With r2SCAN meta-GGA, we obtain for half-Heusler HfRhAs a theoretical E$_g$ of 0.77 eV. With r2SCAN meta-GGA, we obtain for CuMnS$_2$ (space group Pnma) a ρ of 4.33 g/cc, an energy above the lowest-energy combination of other phases of 20 meV atom⁻¹, an atomization energy per atom of 3.95 eV/atom and a DOS(E$_F$) of 0.13 per eV per atom. Calculations on Cs3Nb9Sb7 (space group Amm2) with r2SCAN+rVV10 yield a heat of formation of -0.36 eV/atom. Calculations on Cu$_{17}$AuIn$_9$Ga$_9$O$_{36}$ (space group P3m1) with r2SCANh yield a theoretical SOC-corrected band gap of 1.59 eV, a ρ of 6.62 g/cc and an energy above the lowest-energy combination of other phases of 74 meV atom⁻¹. With r2SCAN meta-GGA, we obtain for YZn2 (space group Imma) a modulus of rigidity of 46 GPa and an elastic modulus of 115 GPa. Calculations on Bi$_4$Ge$_3$O$_{12}$ (space group I$\bar{4}$3d) with HSE06 hybrid DFT yield a theoretical E$_g$ of 4.99 eV. As measured, Bi4Ge3O12 (I-43d) has a band gap of 4.1 eV (eulytite, 298 K, approximate value). Calculations on a neutral N monovacancy ($\mathrm{V_{N}}$) in Eu$_4$Hf$_{13}$N$_{21}$ (space group C2/m) with r2SCAN meta-GGA yield a vacancy-induced Δμ$_{tot}$ of -2.09 μ_B. With r2SCAN meta-GGA, we obtain for LiTi3O4 (space group C2/m) (remark: the magnetic order is undecided) a largest atom-resolved magnetic moment of 0.29 μ_B, a magnetization of 0.04 T, a magnitude of the spin polarisation of the Fermi-level density of states of 3 % and an energy change from FM to the most stable non-FM ordering of 3 meV per magnetic atom. With r2SCAN+rVV10, we obtain for Ti$_{16}$N$_{17}$ (space group P$\bar{3}$m1) an incompressibility of 292 GPa. With r2SCAN meta-GGA, we obtain for BaCa(O$_2$)$_2$ (space group P2$_1$/c) a heat of formation of -2.10 eV/atom. With HSE06 hybrid DFT, we obtain for MgZnO2 (space group I41/amd) a theoretical min. direct gap of 4.89 eV. Experimentally, MgZnO2 (alloy, P63mc) has a band gap of 4.5 eV (film). With r2SCAN meta-GGA, we obtain for interstitial He ($\mathrm{He_{i}}$) in Zr$_5$N$_6$ (space group C2/m) a binding energy of an extra helium atom to the host lattice of -0.64 eV, a volume occupied by a single inserted He atom of 1.7 Å^3 and a change in total cell magnetisation on addition of one helium atom of 0.00 μ_B. With r2SCAN meta-GGA, we obtain for Ti$_2$ZnO (space group P6$_3$/mmc) an incompressibility of 155 GPa. Calculations on Zr$_4$Fe$_6$RuAl (space group P$\bar{3}$m1) with r2SCAN meta-GGA yield an incompressibility of 137 GPa. With GGA-PBEsol, we obtain for Ba$_4$CaGe$_2$ (space group C2/c) a heat of formation of -0.45 eV/atom. With the study of adsorption in HSE06 (starting from r2SCAN+rVV10's structures), we obtain for the (10-10) surface of Ag3F2 (space group P63/mmc) a ΔE_H* (HSE06) of -0.48 eV. With DD-RSH-CAM with spin-orbit coupling, we obtain for AgTiO2F (space group I4/mcm) a theoretical E$_g$ of 3.62 eV. With r2SCAN+rVV10, we obtain for the (112) surface of Be4As2O (space group I-42d) a surface formation energy of 0.58 J/m2. Calculations on Tl23Cd(P2O7)6 (space group R3) with r2SCAN meta-GGA yield a ρ of 7.41 g/cc, an energy above the lowest-energy combination of other phases of 27 meV atom⁻¹ and an atomization energy per atom of 4.45 eV/atom. Calculations on InGa$_3$O$_6$ (space group R3m) with HSE06+D3 yield a magnetic moment of 0.00 Bohr magnetons per atom. With HISS, we obtain for Na$_2$MgSiSe$_4$ (space group C2) a theoretical HISS band gap of 3.92 eV and a theoretical excess of the smallest direct bandgap over the fundamental bandgap at the HISS level of 0.00 eV. Calculations on a (0 1 2)-oriented Rb$_2$CaSiO$_4$ surface (space group Pca2$_1$) (alt. termination) with r2SCAN meta-GGA (remark: perhaps lowered by a distortion) yield a surface formation energy of 0.58 J/m2. Calculations on Sr$_3$Pd (space group P2$_1$/c) with r2SCAN+rVV10 yield a magnetic moment of 0.00 Bohr magnetons per atom. Calculations on LaNiGa (space group Pnma) with r2SCAN meta-GGA yield a magnetic moment of 0.00 Bohr magnetons per atom. With HISS, we obtain for Ba2LuZrHO5 (space group Pmc21) a theoretical HISS band gap of 5.26 eV and a theoretical excess of the smallest direct bandgap over the fundamental bandgap at the HISS level of 0.17 eV. Calculations on Ca$_3$Bi$_2$Fe$_2$O$_9$ (space group Cmc2$_1$) with r2SCAN meta-GGA yield a heat of formation of -2.14 eV/atom. With r2SCAN meta-GGA, we obtain for La$_2$SnO (space group Pnma) a theoretical E$_g$ of 0.00 eV. Calculations on SrNdGaO4 (space group Pna21) with rev-vdW-DF2 yield a heat of formation of -2.85 eV/atom. With r2SCAN meta-GGA, we obtain for a (3 3 1)-oriented Ta$_6$Ni$_{16}$Ge$_7$ surface (space group Fm$\bar{3}$m) (spin-unpolarized) a surface formation energy of 2.20 J/m2. Calculations on VW (space group Fd$\bar{3}$m) with r2SCAN meta-GGA yield an atomic volume of 14.6 Å^3/atom. With an optimally tuned hybrid with spin-orbit coupling, we obtain for Zn$_2$Ge$_3$O$_8$ (space group P4$_3$32) a theoretical E$_g$ of 5.54 eV. With BEEF-vdW, we obtain for SrSc$_3$S$_4$ (space group R$\bar{3}$m) (compare: mixture) a BEEF-vdW formation energy of -1.913 eV/atom, a standard deviation σ$_{BEEF}$ of the formation energy E$_f$ of 0.194 eV/atom, an ensemble spread of the energy of decomposition into competing phases of 19 meV atom⁻¹ and a share of ensemble functionals that energetically favor it over the mixture of competing phases of 0.00 %.